Simulation summary

Ba2SnGeSe4, sheet by HSE06@PBE -> calculated lowest direct bandgap 0.660 eV
Hf8O13 in R-3 by LAK -> calculated lowest direct bandgap 1.063 eV
La6Ni6P17 in I-43m by GGA-PBE -> largest on-site spin moment 0.000 μ_B
RuPdSi4 in R-3m, +0.5% biaxial strain in the (0001) plane by GGA-PBE -> density of states within about 0.4 eV of the Fermi energy 0.355 states/eV per atom, elastic strain energy 0.368 meV/atom, average in-plane stress (tensile positive) 0.767 GPa
HfTiZr2O8 in I-42m, +1.5% biaxial strain in the (001) plane by GGA-PBEsol -> elastic strain energy 7.561 meV/atom, average in-plane stress (tensile positive) 7.296 GPa
HfTiO4 in Pmmm, +2.25% shear strain between [100] and [001] by GGA-PBEsol (remark: doubtful) -> average electron effective mass 0.95 m_e
TiS2 in P-3m1, +1.5% biaxial strain in the (0001) plane by LDA (remark: without LO-TO splitting) -> highest Γ-point phonon frequency 374 cm^-1
RuV3O8 in Cmmm by GGA-PBEsol -> net spin moment 0.04 μB/atom
Fe2CoGa in P4/mmm by GGA-PBE -> density of states within about 0.2 eV of the Fermi energy 0.735 states/eV per atom, ⟨v_F⟩ 2.315 10⁵ m/s, spin polarization near the Fermi level -75.02 %, VRH shear modulus G 63.17 GPa, modulus of elasticity (Hill average) 169.4 GPa, C11 212.5 GPa
Rb2AgSbCl6 in Fm-3m, on the lattice of Cs2AgSbCl6 by HSE06@PBE -> calculated VBM–CBM gap 2.19 eV
AuAg3Sn4 in C2/m by MACE-MPA-0 (machine-learned potential) -> lowest optical phonon frequency at Γ (imaginary shown as negative) 37.68 cm^-1
ordered GaP0.5Sb0.5 in P-4m2 by GGA-PBEsol -> lowest optical phonon frequency at Γ (imaginary shown as negative) 72.40 cm^-1
HfTaO4 in P-4m2 by SevenNet-0 (machine-learned potential) (remark: without LO-TO splitting) -> highest Γ-point phonon frequency 553 cm^-1
YGaAl2N4 in P3m1 by r²SCAN -> calculated VBM–CBM gap 2.32 eV
TaNbCN in P3m1, +1.2% biaxial strain in the (11-20) plane by GGA-PBEsol -> density of states within about 0.2 eV of the Fermi energy 0.602 states/eV per atom, elastic strain energy 3.463 meV/atom, average in-plane stress (tensile positive) 3.753 GPa
MnNiZn2Te4 in Pmm2, -2% biaxial strain in the (001) plane by GGA-PBE (remark: doubtful) -> longest Zn–neighbour distance in the first coordination sphere 2.668 angstrom, out-of-plane strain ε_⊥ for the (001) orientation 2.857 %
1T-platinum diselenide in P-3m1, -3% uniaxial strain along [1-100] by LDA -> volume per atom 19.0 Å³/atom; vs measured: unstrained PtSe2 (P-3m1): volume = 20.18 Å³/atom (diffraction)
Si4C3Ge in Amm2 by GGA-PBEsol -> density of states within about 0.2 eV of the Fermi energy 0.107 states/eV per atom
TaZrTe4 in P2/m by r2SCAN+rVV10 -> average distance from the Zr site to its 6 nearest neighbors 2.879 angstrom
ordered In0.5Ga0.5N in P3m1, +2.4% shear strain between [0001] and [1-100] by PET-OMat-S+D3(BJ) (machine-learned potential) -> elastic strain energy 1.539 meV/atom, τ 1.514 GPa
chalcopyrite copper gallium sulfide, started as I-42d by GGA-PBE (remark: doubtful) -> average ε_∞ 8.892; vs measured: electronic permittivity = 6.15 (chalcopyrite)
ordered Zr0.125Ti0.875Si in Amm2 by PET-OMAD-S (machine-learned potential) -> enthalpy of formation -0.61 eV atom⁻¹
TiGeO4 in Cmmm by GW (G0W0@PBEsol) -> calculated lowest direct bandgap 2.956 eV
CuAl7 in C2/m, -2.4% biaxial strain in the (001) plane by r²SCAN -> calculated VBM–CBM gap 0.00 eV